According to WC, rocksalt sodium fluoride ((001) plane strained biaxially by +1%) has an energy relative to the unstrained cell of 0.319 meV/atom and a mean in-plane stress, positive in tension of 1.063 GPa.
At the RPBE+D3 level, CaZn2P2 [P-3m1] (-2% uniaxial strain along [0001]) shows a hole mass (harmonic mean over directions) of 0.239 m_e, an energy relative to the unstrained cell of 2.567 meV/atom and a uniaxial stress, positive in tension of -2.049 GPa.
At the DFT (LDA) level, ScInN₂ [P4̄m2] shows an elastic constant C13 of 132.1 GPa, an elastic constant C33 of 175.2 GPa, an elastic constant C44 of 61.80 GPa, a Poisson's ratio (Hill average) of 0.365, a longitudinal speed of sound in a polycrystal of 6.239 km/s and a transverse speed of sound in a polycrystal of 2.879 km/s.
According to DFT-r2SCAN, cubic titanium carbide ((110) plane strained biaxially by +0.8%) has a volume of 10.3 Å³ per atom. Experiment gives unstrained TiC (Fm-3m) a volume of 10.13 Å³/atom (diffraction).
According to PET-OMat-S (machine-learned potential), RuNbSi₂ [I4̄m2] has a formation energy of -0.28 eV per atom.
At the PET-OMAD-S (machine-learned potential) level, AgAl₃ [Pm3̄m] shows a volume of 16.3 Å³ per atom.
According to PET-OMAD-S (machine-learned potential), hcp silver has a volume of 16.6 Å³ per atom. In experiments on it, the volume is 17.81 Å³/atom (diffraction).
According to DFT-PBEsol, ZnCsCl₃ [Pm3̄m] has a bulk modulus of 42 GPa.
According to DFT-PBEsol, RuO2 [P42/mnm] (-1% uniaxial strain along [001]) has a phonon-limited resistivity at 300 K of 47.7 μΩ cm. When unstrained RuO2 (P42/mnm) is measured, the resistivity is 35.2 μΩ cm (295 K).
At the DFT-PBE level, Ba3SrCl8 [Pm-3m] shows a formation energy of -2.76 eV per atom.
At the PET-OMAD-S+D3(BJ) (machine-learned potential) level, rocksalt calcium sulfide ((001) plane strained biaxially by +0.75%) shows an energy relative to the unstrained cell of 1.175 meV/atom and a mean in-plane stress, positive in tension of 1.151 GPa.
According to DFT-PBE, MAX-phase AlTi₂N (remark: doubtful: it includes the strain energy of another functional's geometry) has a formation energy of -1.28 eV per atom.
According to DFT-r2SCAN, Cd₂LaGe₂ [P3̄m1] has a lowest optical phonon at the zone centre (negative if imaginary) of 60.82 cm⁻¹.
According to DFT-PBEsol, CaAl2Se4 [I-4] has an electron effective mass of 0.24 electron masses.
At the PET-OMAD-S (machine-learned potential) level, 4H-germanium (starting from the P63/mmc structure) shows a shear modulus (Hill average) of 40.67 GPa, a Young's modulus (Hill average) of 100.2 GPa, an elastic constant C11 of 119.0 GPa, an elastic constant C12 of 37.38 GPa, an elastic constant C13 of 29.36 GPa and an elastic constant C33 of 131.1 GPa. Experimentally, Ge (Fd-3m) has a shear modulus of 54.8 GPa and a Young's modulus of 128 GPa.
According to DFT-PBEsol, rocksalt strontium sulfide (+4.5% biaxial strain in (111), no Poisson relaxation) (remark: without LO-TO splitting) has a highest zone-center phonon of 149 cm⁻¹. When unstrained SrS (NaCl type, Fm-3m) is measured, the zone-centre TO phonon is 194 cm⁻¹.